Simulation summary

ordered InP₀.₅As₀.₅ (space group R3̄m, no. 166) / PW91 / E_f -0.04 eV atom⁻¹
BBe₂F₂NaO₃ (space group R32, no. 155) / PBE / E_f -2.78 eV atom⁻¹
BaS₆SrZr₂ (space group P6̄m2, no. 187) / vdW-DF (remark: doubtful: it includes the strain energy of another functional's geometry) / E_f -2.02 eV atom⁻¹
SSeW (space group P3m1, no. 156) / r2SCAN+rVV10 / E_f -0.79 eV atom⁻¹
TaNbS4 (space group P-3m1) / r2SCAN+D3(BJ) / E_f -1.26 eV atom⁻¹
AgLiSb₂Sn (space group P4̄m2, no. 115) / PBE / E_f -0.15 eV atom⁻¹
O₆Sr₂TiZr (space group Fm3̄m, no. 225) / PBEsol / E_f -3.29 eV atom⁻¹
NaYZr2O6 (space group Fm-3m) / revPBE (remark: doubtful: it includes the strain energy of another functional's geometry) / E_f -2.78 eV atom⁻¹
Pb2SnNb3O9 (space group P4/mmm) / SevenNet-l3i5 (machine-learned potential) / E_f -1.89 eV atom⁻¹
Hg7S6Se (space group Imm2) / LAK (remark: doubtful: it includes the strain energy of another functional's geometry) / E_f -0.05 eV atom⁻¹
In₄OTe₅ (space group Cm, no. 8) / SevenNet-l3i5+D3(BJ) (machine-learned potential) / E_f -0.37 eV atom⁻¹
NaMg14Nb (space group P-6m2) / WC (remark: doubtful: it includes the strain energy of another functional's geometry) / E_f 0.11 eV atom⁻¹
ordered Hf₀.₅Ti₀.₅O₂ (space group Pc, no. 7) / WC (remark: doubtful: it includes the strain energy of another functional's geometry) / E_f -3.32 eV atom⁻¹ [measured: HfTiO4 (orthorhombic alpha-PbO2 type, disordered, Pbcn): formation enthalpy -2034 kJ/mol (powder, 298 K, oxide-melt solution calorimetry with tabulated oxide enthalpies)]
BiBrCdS₂ (space group C2/m, no. 12) / PBE+D3(BJ) (remark: doubtful: it includes the strain energy of another functional's geometry) / E_f -0.72 eV atom⁻¹
AsBaCdF (space group P4/nmm, no. 129) / PBEsol / E_f -1.86 eV atom⁻¹
NbP (space group F4̄3m, no. 216) / r2SCAN / E_f -0.17 eV atom⁻¹
N₂SZr₂ (space group P6₃/mmc, no. 194) / r2SCAN / E_f -2.00 eV atom⁻¹
Fe4Pt (space group I4/mmm) / MACE-MPA-0 (machine-learned potential) / E_f -0.06 eV atom⁻¹
ordered Ta₀.₅Nb₀.₅C (space group C2/m, no. 12), C2/m ordered phase / TPSS (remark: doubtful: it includes the strain energy of another functional's geometry) / E_f -0.71 eV atom⁻¹
TiAl (space group R-3m) / PBEsol / E_f -0.19 eV atom⁻¹ [measured: TiAl (P4/mmm): formation enthalpy -17.4 kcal/mol (298 K)]
Ag₃Ni (space group Pm3̄m, no. 221) / r2SCAN+rVV10 (remark: doubtful: it includes the strain energy of another functional's geometry) / E_f 0.23 eV atom⁻¹
Cd₄Se₂Te₃Zn (space group Imm2, no. 44) / PET-OMAD-S (machine-learned potential) / E_f -0.45 eV atom⁻¹
tsumgallite (GaHO₂) / PBEsol (remark: doubtful: it includes the strain energy of another functional's geometry) / E_f -1.66 eV atom⁻¹ [measured: formation enthalpy -705.1 kJ/mol (powder, from solubility measurements and heat-capacity entropy)]
ReS₂Se₂Ta (space group P3m1, no. 156) / LDA / E_f -0.69 eV atom⁻¹
HgSTeZn (space group R3m, no. 160) / PBEsol / E_f -0.26 eV atom⁻¹
GePdRu₃Si₃ (space group Pm, no. 6) / r2SCAN / E_f -0.52 eV atom⁻¹
Ge₅Si (space group I4̄m2, no. 119) / PBE / E_f 0.01 eV atom⁻¹
InLiNiZr₂ (space group Cmmm, no. 65) / LAK / E_f -0.21 eV atom⁻¹
O₆PbSrZr₂ (space group Pmm2, no. 25) / WC (remark: doubtful: it includes the strain energy of another functional's geometry) / E_f -2.94 eV atom⁻¹
AlB₃Ga₂N₆ (space group P3m1, no. 156) / LDA / E_f -0.54 eV atom⁻¹
C₃N₃NbZr₅ (space group P3m1, no. 156) / MACE-MPA-0 (machine-learned potential) / E_f -1.27 eV atom⁻¹
ordered Ge₀.₅Sn₁.₅C₃ (space group Cm, no. 8) / PET-MAD-S 1.6 (machine-learned potential) / E_f 0.88 eV atom⁻¹